First-principles data

compound & space group & case & method & remark & result & experiment \\
\hline
WZrSnSe$_6$ & P3m1, trigonal & - & DFT-LDA & - & calculated bandgap energy 0.00 eV & - \\
rutile NbO2 & P42/mnm & - & DFT (PBE) & doubtful: it includes the strain energy of another functional's geometry & ΔE relative to C2/m 11.93 meV per atom & - \\
C & Fd-3m & +1% biaxial strain in the (110) plane & r2SCAN meta-GGA & - & mean atomic volume 5.7 A^3/atom & unstrained C (Fd-3m): volume 5.67 Å³/atom (293 K, diffraction) \\
Ag3AuCu2Sn2 & Pm & - & PET-MAD-S 1.6 (machine-learned potential) & - & lowest optical phonon frequency at Γ (imaginary shown as negative) 26.25 cm⁻¹ & - \\
AlScYN$_3$ & Imm2, orthorhombic & - & DFT (PBEsol) & - & hole effective mass m$_h$* harmonically averaged over directions 0.414 m0 & - \\
W2TiRuO8 & Pm & - & PET-OMAD-S (machine-learned potential) & - & lowest optical phonon frequency at Γ (imaginary shown as negative) 95.25 cm⁻¹ & - \\
Sn$_2$SrAs$_2$ & R$\bar{3}$m, rhombohedral & (0001)-plane biaxial strain: +0.8% & MACE-MPA-0 (machine-learned potential) & - & lowest optical phonon frequency at Γ (imaginary shown as negative) 55.06 cm⁻¹ & - \\
Ti$_3$SrBa$_2$O$_9$ & Cmmm, orthorhombic & at 8 gigapascals & PBE+U & doubtful & hole effective mass m$_h$* harmonically averaged over directions 1.077 m0 & - \\
titanium(IV) oxide & Fd$\bar{3}$m, cubic & (110)-plane biaxial strain: -2.25% & Buckingham (force field) & - & strain energy 5.309 meV per atom; mean biaxial stress (tension positive) -1.432 GPa & - \\
geikielite (magnesium titanium trioxide) & - & - & PET-OMAD-S (machine-learned potential) & - & mean atomic volume 10.2 A^3/atom & volume 10.25 Å³/atom (diffraction) \\
ZnSrAsF & P4/nmm, tetragonal & - & DFT (PBEsol) & - & calculated bandgap energy 0.68 eV & - \\
CaBaF$_2$Cl$_2$ & R$\bar{3}$m, rhombohedral & at 4 gigapascals & DFT-LDA & - & conduction-band effective mass 0.83 m0 & - \\
AlAuTe$_2$ & R$\bar{3}$m, rhombohedral & - & PET-MAD-S 1.6 (machine-learned potential) & - & C$_{11}$ 103.0 GPa; C$_{12}$ 55.41 GPa; C$_{13}$ 52.83 GPa; C$_{33}$ 95.65 GPa; C$_{44}$ -60.83 GPa & - \\
Ti$_2$CaO$_5$ & Pmmn, orthorhombic & at 15 gigapascals & DFT (PBE) & - & mean atomic volume 10.8 A^3/atom & - \\
NiMnS$_2$ & Fd$\bar{3}$m, cubic & - & DFT (PBE) & doubtful & magnetic moment per atom 0.76 μ_B/atom & - \\
NaCl-type stannous sulfide & - & - & AM05 & doubtful; without LO-TO splitting & maximum zone-center phonon frequency (no LO-TO splitting) 59 cm⁻¹ & - \\